DFT results

HSE06 gives Al$_2$AsIn$_4$P$_3$Sb$_2$ [R3] ((10$\bar{1}$0) biaxial strain, ε = -1.5%) a computed band gap of 0.49 eV. SG4 predicts that Cr$_4$Mo$_2$V [R$\bar{3}$m] has a computed band gap of 0.00 eV. HSE06+D3 gives TiCl$_2$ (titanium dichloride) [Fmm2] ((010) biaxial strain, ε = +0.5%) a computed band gap of 1.32 eV. PBEsol gives Co$_3$Cu [P$\bar{6}$m2] ((0001) biaxial strain, ε = -0.8%) an a of 2.441 Å, a cell parameter along the c axis of 8.120 Å, a density of 9.521 g/cc, a nearest-neighbor distance averaged over all atoms of 2.422 Å, a d$_{min}$(Cu–first shell) of 2.441 Å and a longest center-to-vertex distance in the Cu coordination polyhedron of 2.528 Å. r2SCAN gives C$_2$NiSc [Amm2] (remark: without LO-TO splitting) a highest-frequency Γ mode without LO–TO splitting of 1388 cm^-1. r2SCAN gives ordered MgTe$_{0.5}$S$_{2.5}$ [C2/c] a cell volume per atom of 21.9 Å^3/atom. r2SCAN-L gives MnS$_2$Te [R$\bar{3}$m] ((0001) biaxial strain, ε = +1%) a total magnetic moment per atom of 0.52 Bohr magnetons per atom. BEEF-vdW gives C$_4$H$_5$NO$_4$S [P$\bar{1}$] (remark: doubtful: it includes the strain energy of another functional's geometry) a formation enthalpy of -0.48 eV atom⁻¹. HSE06 predicts that NbMo [C2/m] has a cell volume per atom of 16.5 Å^3/atom. PBEsol gives PtSn$_2$Sr [Cmcm] a DOS within ~0.2 eV of E$_F$ of 0.441 states/eV per atom. Experiment gives HgTe (F-43m) a volume of 34.01 Å³/atom (diffraction). PET-OMAD-S (machine-learned potential) gives HgTe [F-43m] a cell volume per atom of 34.7 Å^3/atom. r2SCAN gives Al$_5$IrNi$_3$Ru [P1] a DOS within ~0.4 eV of E$_F$ of 0.508 states/eV per atom. PBEsol+SOC predicts that Fe7Sn7F34 [C2/m] (on the lattice of Fe7Pb7F34) has a total magnetic moment per atom of 0.71 Bohr magnetons per atom. vdW-DF2 gives TaMo2S5Te [P3m1] a cell volume per atom of 21.8 Å^3/atom. r2SCANh predicts that ordered RuSi$_{0.75}$Ge$_{0.25}$ [R3] (uniaxial strain ε = +1.2% along [1$\bar{1}$00]) has a computed minimum direct band gap of 0.752 eV. HSE06+D3(BJ) predicts that C$_{10}$H$_6$Cl$_2$N$_2$S$_2$ [P$\bar{1}$] (at a pressure of 1 GPa) has a computed band gap of 3.12 eV.